Crystal & Symmetry & System & Theory & Result & expt. \\
\hline
AsMg$_{2}$Ni$_{3}$ & P6$_{3}$/mmc, hexagonal & Ag atom occupying a Mg lattice site, site fraction 1/12 & r2SCAN & lattice constant a 4.978 Å; lattice constant c 7.475 Å; mean distance from the doped site to its 16 nearest neighbours 2.868 Å; change in volume per atom -0.019 % & - \\
GeIrY & Pnma, orthorhombic & - & r2SCAN & lattice constant a 6.874 Å; lattice constant b 4.288 Å; lattice constant c 7.599 Å; density 10.49 g/cm³; mean distance to the nearest neighbour 2.680 Å; shortest distance between two atoms 2.537 Å & a = 6.834, b = 4.263, c = 7.62 Å (Guinier powder X-ray diffraction, on the paper's own axes) \\
1T-tantalum disulfide & - & I atom occupying a S lattice site, doped with 5.56% iodine & r2SCAN+rVV10 & lattice constant a 3.373 Å; lattice constant c 6.222 Å; mean distance from the doped site to its 3 nearest neighbours 2.759 Å; change in volume per atom 5.007 % & - \\
Mo$_{3}$Ti$_{2}$ & R-3m, rhombohedral & - & r2SCAN & lattice constant a 4.429 Å; lattice constant c 13.88 Å; density 8.103 g/cm³; mean distance to the nearest neighbour 2.675 Å; shortest distance between two atoms 2.656 Å & - \\
As$_{3}$GaIn$_{5}$P$_{3}$ & Pmm2, orthorhombic & Te atom occupying a P lattice site (site 3 of 3), site fraction 1/6 & r2SCAN & lattice constant a 4.271 Å; lattice constant b 4.241 Å; lattice constant c 18.02 Å; mean distance from the doped site to its 4 nearest neighbours 2.884 Å; change in volume per atom 4.172 % & - \\
tantalum pentoxide & Cmmm, orthorhombic & - & PBEsol & lattice constant a 3.839 Å; lattice constant b 13.01 Å; lattice constant c 3.860 Å & - \\
FO$_{3}$SeY & P2$_{1}$/m, monoclinic & - & HSE06 & lattice constant a 4.393 Å; lattice constant b 7.010 Å; lattice constant c 6.565 Å; density 3.875 g/cm³; mean distance to the nearest neighbour 1.852 Å; β of the conventional cell 95.29 ° & - \\
HfTiSSe3 & - & sheet & r2SCAN & lattice constant a 3.643 Å; lattice constant b 6.302 Å; height between the outermost atoms 3.151 Å & - \\
Nb3S4 & P63/m & Al substituting for Nb, 1 in 12 & r2SCAN & lattice constant a 9.626 Å; lattice constant c 3.412 Å; mean distance from the doped site to its 8 nearest neighbours 2.660 Å; change in volume per atom 1.091 % & - \\
AlMn$_{8}$Zr$_{3}$ & P3m1, trigonal & Mo atom occupying a Zr lattice site (next to 12 Mn and 4 Zr), site fraction 1/9 & PBEsol & lattice constant a 4.784 Å; lattice constant c 7.930 Å; mean distance from the doped site to its 16 nearest neighbours 2.837 Å; change in volume per atom -1.085 % & - \\
Ga7BAs4Sb4 & Amm2 & - & r2SCAN & lattice constant a 4.092 Å; lattice constant b 8.185 Å; lattice constant c 23.21 Å & - \\
GaIn$_{5}$N$_{6}$ & P2, monoclinic & Zn atom occupying an In lattice site (site 2 of 3), site fraction 1/10 & r2SCAN & lattice constant a 4.894 Å; lattice constant b 4.897 Å; lattice constant c 7.695 Å; mean distance from the doped site to its 4 nearest neighbours 2.076 Å; change in volume per atom -1.979 % & - \\
ordered Cs$_{2}$Cd$_{0.5}$Zn$_{0.5}$Pb & C2/m, monoclinic & Hg atom occupying a Zn lattice site, site fraction 1/4 & r2SCAN & lattice constant a 8.650 Å; lattice constant b 12.12 Å; lattice constant c 7.180 Å; mean distance from the doped site to its 2 nearest neighbours 2.840 Å; change in volume per atom 0.684 % & - \\
hexagonal delafossite CuO$_{2}$Y & - & Au atom occupying an Y lattice site, site fraction 1/8 & PBEsol & lattice constant a 3.519 Å; lattice constant c 11.31 Å; mean distance from the doped site to its 6 nearest neighbours 2.347 Å; change in volume per atom -0.504 % & - \\
CsLaSeTe & R3m, rhombohedral & - & HSE06 & lattice constant a 4.610 Å; lattice constant c 25.95 Å; density 4.990 g/cm³; mean distance to the nearest neighbour 3.269 Å; mean distance from Se to its 3 nearest neighbours 3.059 Å & - \\
C$_{3}$In$_{2}$N$_{3}$Zr$_{8}$ & P-3m1, trigonal & - & r2SCAN & lattice constant a 3.322 Å; lattice constant c 25.51 Å & - \\